Calculated properties

Calculations on Sr-åkermanite (strontium magnesium disilicate) (P4̄2₁m) with rev-vdW-DF2 yield a unit-cell parameter a of 8.037 Å and a lattice parameter c of 5.175 Å. Measurements on Sr2MgSi2O7 (P-421m) find a = 8.011, c = 5.164 Å (295 K, powder XRD). With B3LYP, we obtain for fluorite-type strontium fluoride (remark: of the electrons alone, at long wavelengths) an index of refraction (n) of 1.44 and a birefringence magnitude of 0.000. In the lab, SrF2 (Fm-3m) shows a refractive index of 1.429 (at 2000 nm). Calculations on B2 TmCd with vdW-DF3-opt2 yield a compression modulus of 67 GPa. With r2SCANh, we obtain for K₂CuIn₃Se₆ (potassium copper indium selenide) (C2/c) a unit-cell parameter a of 11.534 Å, a lattice constant b of 11.545 Å, a lattice parameter c of 21.391 Å and an interaxial angle β of 97.74 deg. Calculations on calcite-type ferric borate with vdW-DF-cx yield a site-resolved spin magnetic moment of Fe of 3.67 Bohr magnetons. Measurements on FeBO3 (R-3c) find an ordered moment of 4.7 μB (for Fe, 77 K). With r2SCAN+D3, we obtain for Ni2NbSn (Fm-3m) a unit-cell parameter a of 6.118 Å. Experimentally, Ni2NbSn (Fm-3m) has a = 6.16 Å (experimental value quoted from Boff 1996). With revPBE, we obtain for L10 titanium aluminide a G (polycrystalline average) of 68.4 GPa, an E (polycrystalline average) of 170 GPa, an isotropic transverse contraction ratio of 0.242, a stiffness matrix element C11 of 195 GPa, a stiffness matrix element C12 of 56.1 GPa and a stiffness matrix element C13 of 80.4 GPa. Measurements on TiAl (L1_0, P4/mmm) find a Young's modulus of 173 GPa (298 K). Measurements on TiAl (γ, P4/mmm) find a shear modulus of 70.1 GPa and a Poisson's ratio of 0.238. With BEEF-vdW, we obtain for bismuth copper oxyselenide (P4/nmm) a stiffness matrix element C33 of 84.8 GPa, a stiffness matrix element C44 of 19.4 GPa and a stiffness matrix element C66 of 36.7 GPa.